Computed values

Crystal & Symmetry & Case & Functional & Remark & Calculated band gap [eV] & experiment \\
\hline
Co2PdGeSi2 & P4/mmm & at 12 GPa & LAK & - & 0.00 & - \\
HfTiMoCo & P4mm & - & TASK & - & 0.00 & - \\
monoclinic Ti$_2$Nb$_4$Mo$_8$AlAg & C2/m & -1.6% strain applied along the [100] axis & DFT-HSE06 & - & 0.00 & - \\
rhombohedral MgO (magnesia) & R3m & at the lattice parameters of ZnO & DFT-HSE06 & - & 5.28 & unstrained MgO (Fm-3m): band gap 7.8 eV (direct) \\
triclinic Au$_4$AlGa$_3$O$_8$ & P1 & - & HSE12 & - & 1.37 & - \\
rhombohedral Pt$_3$PdSe$_8$ & R$\bar{3}$m & [11$\bar{2}$0]–[0001] shear strain: +3.6% & vdW-DF-cx & - & 0.00 & - \\
Fe$_2$USi$_2$ & I4/mmm & biaxial ε$_∥$ = +2.25%, (001) plane & DFT-PBEsol & - & 0.00 & unstrained Fe2USi2 (ThCr2Si2 type, I4/mmm): band gap 0 eV (a metal, no gap) \\
manganese aluminium boride MAB phase & - & biaxially strained by +2.4% in the (100) plane & HISS & - & 0.00 & unstrained Mn2AlB2 (Cmmm): band gap 0 eV (metallic, no gap) \\
tetragonal MgLi$_2$SiSe$_4$ & I$\bar{4}$2m & - & DFT-HSE06 & - & 3.36 & - \\
monoclinic C$_{10}$H$_8$As$_3$O$_6$Nb & C2 & - & r2SCAN+D3(BJ) & - & 1.77 & - \\
rhombohedral In$_5$N$_2$P$_2$Sb & R3m & under 4 GPa & DFT-HSE06 & - & 0.00 & - \\
monoclinic MnNi$_2$ & P2$_1$/m & +1.5% strain applied along the [100] axis & DFT-PBEsol & - & 0.00 & - \\
monoclinic Co$_2$Ag$_2$Ir$_3$ & Cm & (001) in-plane biaxial strain of +1.6%, no out-of-plane cell relaxation & DFT-HSE06 & doubtful: the cell isn't fully relaxed & 0.00 & - \\
trigonal LaHfSbO$_6$ & P312 & biaxially strained by +0.5% in the (11$\bar{2}$0) plane & DFT-HSE06 & - & 5.21 & - \\
CsCl-type MnPd & - & - & DFT-PBEsol & not the ground state & 0.00 & MnPd (P4/mmm): band gap 0 eV (metallic, no gap) \\
ZnGa2S4 & P-3m1 & at 8 GPa & HSE06+D3 & - & 1.76 & - \\
monoclinic Hg$_2$Ge$_2$PAs$_3$ & C2 & biaxially strained by +1% in the (001) plane & SG4 & - & 0.00 & - \\
hexagonal MoAl$_5$ & P6$_3$22 & - & DFT-HSE06 & - & 0.00 & - \\
orthorhombic Cs$_4$Ca$_4$AsPSb$_2$ & Aem2 & under 3 GPa & DFT-HSE06 & - & 2.39 & - \\
K2CdSnBr6 & R3 & - & DFT-r2SCAN & - & 2.08 & - \\
tetragonal MnNi$_4$Ge$_6$ & I$\bar{4}$2m & - & DFT-HSE06 & - & 0.00 & - \\
Co2Cu2Ni3 & Cm & - & HISS & - & 0.00 & - \\
Cs2CrClBr5 & I4mm & spins alternating (001) planes & MGGAC & - & 0.00 & - \\
CrCu2ZnN & P4/mmm & -1.5% biaxial strain in the (001) plane & DFT-HSE06 & - & 0.00 & - \\